Q: What does DFT (r2SCAN) give for YZr$_3$Al$_8$ in R3m (remark: doubtful)?
A: The ρ(300 K) is 34.4 μΩ cm.

Task: estimate the optB86b-vdW result for SrMg$_2$H$_6$ in P4/mmm.
Answer: lowest optical-branch frequency at the BZ center (negative for an imaginary mode) 163.6 cm^-1

Task: estimate the DFT-PBEsol result for Y$_2$LiSn in P4/mmm.
Answer: bulk modulus B 53 GPa

Q: What does optB88-vdW give for LaAg in Cmcm?
A: The density of states N(E) averaged over approximately E$_F$ ± 0.2 eV is 1.056 states/eV per atom and the Fermi-surface average of v$_F$ is 2.709 10⁵ m/s.

Task: estimate the MACE-MPA-0 (machine-learned potential) result for Mg$_2$Hf$_2$AsP$_3$ in Pm (at 3 GPa).
Answer: volume 18.5 Å³ per atom

Task: estimate the hybrid DFT (HSE06) result for TaIn$_2$ in P4/mmm.
Answer: volume 21.4 Å³ per atom

Q: What does DFT (r2SCAN) give for RuCuP in F$\bar{4}$3m?
A: The density of states N(E) averaged over approximately E$_F$ ± 0.2 eV is 0.463 states/eV per atom, the Fermi-surface average of v$_F$ is 6.480 10⁵ m/s, the G$_{Hill}$ is 67.29 GPa, the polycrystalline Young's modulus (Hill) is 181.8 GPa, the second-order elastic constant C$_{11}$ is 295.4 GPa and the second-order elastic constant C$_{12}$ is 157.9 GPa.

Task: estimate the MACE-MPA-0+D3(BJ) (machine-learned potential) result for SrNiF$_6$ in R$\bar{3}$m (-4.5% biaxial strain in the (11-20) plane).
Answer: volume 12.2 Å³ per atom
In the lab, unstrained SrNiF6 (R-3m) shows a volume of 12.02 Å³/atom (diffraction).

Q: What does r2SCAN+rVV10 give for FePtNi$_{10}$ in C2/m?
A: The density of states N(E) averaged over approximately E$_F$ ± 0.4 eV is 0.946 states/eV per atom, the spin polarization near the Fermi level is -69.60 %, the max. atomic spin moment m$_s$ is 3.235 Bohr magnetons and the mixing enthalpy with respect to Cmmm FeNi$_5$ and Cmmm PtNi$_5$ is 8.626 meV/atom.

Task: estimate the DFT (r2SCAN) result for Al$_3$N$_2$P in P3m1.
Answer: volume 13.3 Å³ per atom

Q: What does GW (G₀W₀@r2SCAN) give for Ag$_2$Pb$_2$S$_3$ in C2/m (on the lattice of Na2Pb2S3)?
A: The calculated bandgap energy is 1.55 eV.

Task: estimate the MACE-MPA-0 (machine-learned potential) result for Mg$_7$S$_5$SeTe in R3m.
Answer: G$_{Hill}$ 40.51 GPa, polycrystalline Young's modulus (Hill) 100.9 GPa, second-order elastic constant C$_{11}$ 117.5 GPa, second-order elastic constant C$_{12}$ 40.47 GPa, second-order elastic constant C$_{13}$ 38.13 GPa and second-order elastic constant C$_{33}$ 127.5 GPa

Q: What does DFT (r2SCAN) give for ZnGePAs in R3m (at 1 GPa) (remark: without LO-TO splitting)?
A: The maximum zone-center phonon frequency (no LO-TO splitting) is 385 cm^-1.

Q: What does MACE-MPA-0 (machine-learned potential) give for Sc$_2$PdAu$_3$ in P4mm?
A: The formation energy is -0.84 eV/atom.

Q: What does hybrid DFT (HSE06) give for NbWVC$_3$ in Amm2?
A: The formation energy is -0.14 eV/atom.

Q: What does DFT (r2SCAN) give for CdZn$_3$SeTe$_3$ in Pmm2?
A: The volume is 28.6 Å³ per atom.

Task: estimate the PET-OMAD-S (machine-learned potential) result for tetragonal ZrTi2AgN in P4/mmm.
Answer: formation energy -0.87 eV/atom

Q: What does DFT-PBEsol give for LuCd$_2$ in P6/mmm?
A: The basal-plane resistivity due to electron-phonon scattering at 300 K is 18.32 μΩ cm, the phonon resistivity ρ$_{ph}$ parallel to c at T = 300 K is 14.26 μΩ cm, the λ is 0.446 and the electronic mean free path ℓ at 300 K is 6.981 nm.

Q: What does DFT (LDA) give for CdZn$_7$S$_4$Se$_4$ in P3m1?
A: The calculated bandgap energy is 0.62 eV.

Task: estimate the SevenNet-0+D3(BJ) (machine-learned potential) result for zircon-type LuVO$_4$ in I4$_1$/amd.
Answer: lowest optical-branch frequency at the BZ center (negative for an imaginary mode) 87.74 cm^-1

Q: What does hybrid DFT (HSE06) give for In$_3$GaSeS$_3$ in Pm (-2% biaxial strain in the (001) plane)?
A: The calculated minimum vertical band gap is 2.557 eV, the strain energy E$_s$ is 2.776 meV/atom and the direction-averaged in-plane stress σ$_{ip}$ (positive for tension) is -0.897 GPa.

Task: estimate the hybrid DFT (HSE06) result for BaMgPH in P6$_3$mc (-2% biaxial strain in the (0001) plane).
Answer: lowest optical-branch frequency at the BZ center (negative for an imaginary mode) 68.39 cm^-1

Q: What does optB88-vdW give for AuIn3Sb2Te2 in P-4m2?
A: The formation energy is -0.11 eV/atom.

Task: estimate the DFT-PBEsol result for BaMgIn3 in I-4m2 (+0.5% biaxial strain in the (001) plane).
Answer: density of states N(E) averaged over approximately E$_F$ ± 0.2 eV 0.334 states/eV per atom, strain energy E$_s$ 0.363 meV/atom and direction-averaged in-plane stress σ$_{ip}$ (positive for tension) 0.357 GPa